Computed values

We ran DFT-PBEsol on Pd5TiSi4 in No. 123 and found that its calculated band gap is 0.00 eV.
When GaBaKO3 in No. 12 is calculated with evGW@r2SCAN, the calculated band gap is 5.02 eV.
We ran DFT-HSE06 on Sc2RuP in Amm2 and found that its calculated band gap is 0.00 eV.
We ran r2SCAN+rVV10 on Pd9Al2Cd in P-3m1 and found that its calculated band gap is 0.00 eV.
We ran DFT-HSE06 on CoAgP in No. 216 (on the lattice of RhCoP) and found that its calculated band gap is 0.00 eV.
We ran DFT-PBEsol on ordered Sc0.25Al0.75N in No. 38 (at 2 GPa) and found that its calculated band gap is 2.81 eV.
We ran DFT-r2SCAN on ZrScP in No. 129 (on the lattice of ScTiP) and found that its calculated band gap is 0.00 eV.
We ran DFT-r2SCAN on ordered Sr0.5Ca0.5TiO3 in No. 44 and found that its calculated band gap is 2.59 eV.
We ran vdW-DF3-opt1 on Y6C3Se2S in No. 12 (at 1.5 GPa) and found that its calculated band gap is 0.00 eV.
We ran DFT (LDA) on Ti2ZrScP2 in No. 107 and found that its calculated band gap is 0.00 eV.
When NaAlSbH in P63mc is calculated with DFT-PBEsol, the calculated band gap is 1.50 eV.
We ran PBEsol+DMFT on CuAgO2 in No. 12 and found that its calculated band gap is 0.00 eV.
When ThLi2K2O4 in No. 12 (-2.25% biaxial strain in the (001) plane) is calculated with M08-SO, the calculated band gap is 7.08 eV.
When ordered Ga0.5Al0.5P0.75As0.25 in No. 160 is calculated with DFT-HSE06, the calculated band gap is 2.10 eV.
When ordered Ga0.8Al0.2Sb in No. 82 is calculated with DFT-HSE06, the calculated band gap is 1.03 eV. As measured, Ga0.8Al0.2Sb (alloy, F-43m) has a band gap of 0.94 eV (300 K, cast ingot, p-type 8.6e17 to 2.8e18 cm-3, optical).
We ran sX-LDA on silicon phosphide in No. 166 (-1% biaxial strain in the (0001) plane) and found that its calculated band gap is 0.70 eV. In experiments on unstrained SiP (Cmc21), the band gap is 1.71 eV.